First-principles data

Formula	Space group	expt.	Functional	Result
ordered Rb₀.₅K₀.₅TlAg₂Te₂	C2/m, #12	-	DFT-PBEsol	theoretical density 6.758 g/cc; mean nearest-neighbour distance 2.991 angstrom; a 20.44 angstrom; b-axis lattice constant 4.725 angstrom; lattice constant c 8.182 angstrom; conventional unit-cell parameter β 113.5 deg
ordered GaP₀.₅As₀.₂₅Sb₀.₂₅	P-4m2, #115	-	DFT (r2SCAN)	theoretical density 4.883 g/cc; mean nearest-neighbour distance 2.430 angstrom; a 4.013 angstrom; lattice constant c 11.35 angstrom; average Ga-site bond length (4 nearest neighbors) 2.460 angstrom
Al₃B₂Sb₅	Imm2, #44	-	DFT (r2SCAN)	theoretical density 4.809 g/cc; mean nearest-neighbour distance 2.430 angstrom; a 4.076 angstrom; b-axis lattice constant 20.85 angstrom; lattice constant c 5.780 angstrom; mean first-shell distance at the Sb site 2.480 angstrom
ZrCu2Zn	Fm-3m	a = 6.18 Å (diffraction)	DFT (r2SCAN)	theoretical density 8.059 g/cc; mean nearest-neighbour distance 2.668 angstrom; a 6.161 angstrom; average Zn-site bond length (8 nearest neighbors) 2.668 angstrom
In₅Zn	C2/m, #12	-	DFT-PBEsol	theoretical density 7.426 g/cc; mean nearest-neighbour distance 3.176 angstrom; a 5.591 angstrom; b-axis lattice constant 9.648 angstrom; lattice constant c 5.636 angstrom; conventional unit-cell parameter β 109.8 deg
Cs₂PtS₂	Immm, #71	-	DFT-PBEsol	theoretical density 6.236 g/cc; mean nearest-neighbour distance 2.811 angstrom; a 3.684 angstrom; b-axis lattice constant 7.363 angstrom; lattice constant c 10.31 angstrom; average Cs-site bond length (17 nearest neighbors) 3.830 angstrom
Ba2Cd2Au4ZnAg	C222	-	DFT-PBEsol	theoretical density 10.21 g/cc; mean nearest-neighbour distance 2.850 angstrom; a 6.227 angstrom; b-axis lattice constant 12.30 angstrom; lattice constant c 6.199 angstrom; mean interatomic distance between silver and its 8 nearest neighbouring atoms 2.987 angstrom
ordered SiSbTe₀.₅Se₂.₅	P1, #1	-	r²SCAN+D3(BJ)	theoretical density 4.976 g/cc; mean nearest-neighbour distance 2.430 angstrom; a 6.760 angstrom; b-axis lattice constant 6.788 angstrom; lattice constant c 7.905 angstrom; average Te nearest-neighbor distance 2.517 angstrom